Simulation summary

Formula & Space group & System & Functional & Remark & Result & experiment \\
\hline
Co2GeSi & P21/m & - & PET-OMat-S (machine-learned potential) & - & atomic volume 13 Å³ per atom & - \\
cubic ZnSb$_2$ (zinc antimonide) & Pa$\bar{3}$, no. 205 & - & PBE & - & crystallographic density D$_x$ 6.712 g/cm³; average nearest-neighbour interatomic distance 2.793 Å; lattice parameter a 6.736 Å; ⟨d$_{NN}$⟩ (Zn site, 6-fold coordination) 2.793 Å & - \\
TiN (titanium mononitride) & - & -4.5% (001) biaxial strain & GFN1-xTB (tight binding) & - & atomic volume 9 Å³ per atom & unstrained TiN (Fm-3m): volume = 9.51 Å³/atom (diffraction) \\
Sr2TiZrO6 & P4/mmm & - & r²SCAN & - & formation energy per atom -3.5 eV atom⁻¹ & - \\
rhombohedral NiClI & R3m, no. 160 & P = 4 GPa & B3LYP & - & maximum spin magnetic moment on a single atom 1.445 μB & - \\
RuNbO4 & Cmmm & - & PBE & - & density of states within about 0.2 eV of the Fermi energy 0.570 states/eV per atom; DOS spin polarization near E$_F$ -45.02 %; maximum spin magnetic moment on a single atom 0.802 μB & - \\
hexagonal ZrCrN$_2$ (zirconium chromium nitride) & P$\bar{6}$m2, no. 187 & - & PBE & without LO-TO splitting & ω$_{max}$(Γ) 607 cm^-1 & - \\
Nb3WNi4Si4 & Pm & - & PBEsol & - & theoretical electronic band gap 0.0 eV & - \\
orthorhombic ZrSn$_3$O$_8$ (zirconium tin oxide) & Fmm2, no. 42 & P = 3 GPa & MACE-MPA-0 (machine-learned potential) & - & atomic volume 29 Å³ per atom & - \\
orthorhombic intermetallic NbMoCo & Ima2, no. 46 & - & PET-OMat-S (machine-learned potential) & without LO-TO splitting & ω$_{max}$(Γ) 316 cm^-1 & - \\
wurtzite MgS & P63mc & - & PBE & - & wavenumber of the lowest-lying optical phonon at the Brillouin zone centre (negative if imaginary) 89.02 cm^-1; mean high-frequency relative permittivity 4.015 & MgS (rock salt, Fm-3m): electronic permittivity = 5.1 \\
orthorhombic GePb$_3$C$_3$Sn & Pmm2, no. 25 & uniaxial [100] strain of -2.25%, laterally clamped & PBEsol & - & density of states within about 0.2 eV of the Fermi energy 0.197 states/eV per atom & - \\